Simulation summary

According to PET-MAD (a learned potential that was trained on r2SCAN), at its own relaxed structure and not DFT's, C15 Al2Ca has a formation energy of -0.36 eV per atom. Measurements on it find a formation enthalpy of -100 kJ/mol. According to rev-vdW-DF2, NH6AsO4 in I-42d has a formation energy of -0.91 eV per atom. In the lab, it shows a formation enthalpy of -1052 kJ/mol (298 K). According to revPBE, sapphire (Al2O3) has an electronic permittivity of 3.28. In the lab, Al2O3 (R-3c) shows an electronic permittivity of 3.1 (single crystal, 300 K). At the GGA-PBE level, VAgK2S4 in Fddd shows a lattice constant a of 5.815 Å, a lattice constant b of 13.242 Å and a lattice constant c of 22.729 Å. In the lab, VAgK2S4 (Fddd) shows a = 5.807, b = 12.939, c = 22.296 Å (diffraction, on the paper's own axes). According to HSEsol, cubic TiBr4 has a volume of 38.0 Å³ per atom. Measurements on TiBr4 (Pa-3) find a volume of 35.67 Å³/atom (diffraction). According to r²SCAN, CaTiSiO5 in C2/c has a lattice constant a of 6.574 Å, a lattice constant b of 8.697 Å, a lattice constant c of 7.038 Å and a cell angle β of 113.81 degrees. At the BEEF-vdW level, GdLiF4 in I4_1/a shows a bulk modulus of 72 GPa. Experiment gives GdLiF4 (I41/a) a bulk modulus of 76 GPa (Birch-Murnaghan fit). At the GGA-PBE level, IrNa2O3 in C2/m shows a formation energy of -1.19 eV per atom. At the LDA level, CaO2H2 in P-3m1 shows an isotropic shear modulus of 26.0 GPa, an isotropic Young's modulus of 66.8 GPa, an isotropic Poisson's ratio of 0.286, an elastic constant C11 of 121 GPa, an elastic constant C12 of 42.9 GPa and an elastic constant C13 of 22.2 GPa. As measured, it has a shear modulus of 21.2 GPa (single crystal, Brillouin scattering), a Young's modulus of 38 GPa, a Poisson's ratio of 0.23 (single crystal, Brillouin scattering), a C11 of 102 GPa (portlandite, single crystal, Brillouin spectroscopy), a C12 of 30.2 GPa (single crystal, Brillouin scattering) and a C13 of 8.4 GPa (portlandite, single crystal, Brillouin spectroscopy). According to LAK, SbSBr in Pnma has a formation energy of -0.48 eV per atom. According to LAK, 1T-TiS2 has a calculated band gap of 0.52 eV. Measurements on it find a band gap of 0.3 eV (CdI2 type, single crystal). At the GGA-PBE level, Ba9SrTi10O30 in P4 shows an electronic permittivity of 5.82. At the GGA-PBEsol level, Ba2GaSe4 in P21/c shows a volume of 29.7 Å³ per atom. According to revTPSS, AlFe in Pm-3m has a volume of 11.7 Å³ per atom. Measurements on AlFe (Pm-3m) find a volume of 12.32 Å³/atom (diffraction). At the GGA-PBEsol level, cuprostibite (Cu2Sb) shows a lattice constant a of 3.956 Å and a lattice constant c of 6.045 Å. In the lab, it shows a = 4 Å (tP6). According to GGA-PBEsol, Ruddlesden–Popper Ti2Sr3O7 in I4/mmm has a volume of 12.7 Å³ per atom. When it is measured, the volume is 12.92 Å³/atom (diffraction).